Computed values

1. HgZnSn2O6 (R3): PBE (remark: doubtful) hole mass (harmonic mean over directions) 2.809 m_e
2. TaMoS3Se (P3m1), biaxial ε∥ = +0.5%, (0001) plane: optB88-vdW density of states within about 0.2 eV of the Fermi level 0.446 states/eV per atom
3. cubic BaTiO3, uniaxially strained by +2% along [111], zero transverse strain: PBE energy relative to the unstrained cell 4.783 meV/atom, uniaxial stress, positive in tension 6.076 GPa
4. MnFe2 (P-3m1), biaxial ε∥ = -3%, (0001) plane: MEAM (force field) (remark: without LO-TO splitting) top optical phonon 224 cm-1
5. La4CuInO8 (C2/m): SevenNet-0 (machine-learned potential) (remark: without LO-TO splitting) top optical phonon 548 cm-1
6. YAl2 (Fd-3m): rSCAN density of states within about 0.2 eV of the Fermi level 0.577 states/eV per atom
7. Ba2LaTaO6 (R-3), P = 16 GPa: PET-OMAD-S (machine-learned potential) volume 14.4 Å³/atom
8. BaSnZr2O6 (Pmm2), biaxial ε∥ = -1.2%, (010) plane: MACE-MPA-0 (machine-learned potential) energy relative to the unstrained cell 3.519 meV/atom, mean in-plane stress, positive in tension -3.160 GPa
9. YTaO4 (P-4m2): RPBE (remark: doubtful) mean electron mass 0.72 m_e
10. TiCo (Pm-3m), (001)-plane biaxial strain: -4.5%, cell clamped out of plane: MEAM (force field) (remark: not the ground state) energy relative to the unstrained cell 72.29 meV/atom, mean in-plane stress, positive in tension -22.76 GPa
11. Al3As2P (P3m1): GW (G0W0@PBE) calculated band gap 2.04 eV
12. InTe-II, P = 2 GPa: PBEsol (remark: without LO-TO splitting) top optical phonon 101 cm-1
13. SiC (P-6m2): PBE energy of formation -0.09 eV/atom; vs expt.: SiC (phase not stated): formation enthalpy -65.3 kJ/mol (298 K)
14. ordered AlTe0.25S0.25Se0.5, 2D slab: PBEsol lowest optical phonon at the zone centre (negative if imaginary) 55.73 cm⁻¹
15. ordered Hf0.5Zr0.5O2 (Cmmm): LDA calculated smallest direct gap 3.728 eV
16. Sc2O3 (R3m), uniaxial [1-100] strain of -0.5%: PBEsol volume 12.1 Å³/atom; vs expt.: unstrained Sc2O3 (Ia-3): volume 11.96 Å³/atom (diffraction)